[DFT (PBE)] Ta3NbTi2C6 [Pm], +2.25% biaxial strain in the (001) plane: largest Nb–ligand distance in the first coordination shell = 2.299 Å, (001) out-of-plane strain = -1.362 %
[WC] rammelsbergite (NiAs2) [Pnnm], +1.6% biaxial strain in the (001) plane, other dimensions held: density of states within about 0.2 eV of the Fermi energy = 0.423 states/eV per atom, strain energy = 7.423 meV per atom, ⟨σ∥⟩ (tension positive) = 4.306 GPa
[HSE06@PBE] LiBGeO4 [I-4], +3% shear strain between [110] and [001]: calculated smallest direct gap = 6.684 eV
[vdW-DF] Ge2N2O [Cmc2_1]: reciprocal of the direction-averaged inverse hole effective mass = 1.512 mₑ
[PET-MAD-S 1.6 (machine-learned potential)] NiAs-type AlAs [P63/mmc]: mean atomic volume = 18.2 Å³/atom; vs experimental value: AlAs (F-43m): volume = 22.67 Å³/atom (diffraction)
[DFT (PBE)] Sc4In3N7 [C2/m], +2% uniaxial strain along [010]: me* = 0.90 mₑ
[GFN1-xTB (tight binding)] NbTi3O8 [C2/m], -3% biaxial strain in the (001) plane: calculated band-gap energy = 0.00 eV
[rev-vdW-DF2] GeSSe [P3m1]: Voigt–Reuss–Hill shear modulus = 19.72 GPa, E_Hill = 50.26 GPa, C11 = 118.3 GPa, C12 = 44.02 GPa, C13 = 15.90 GPa, C33 = 30.39 GPa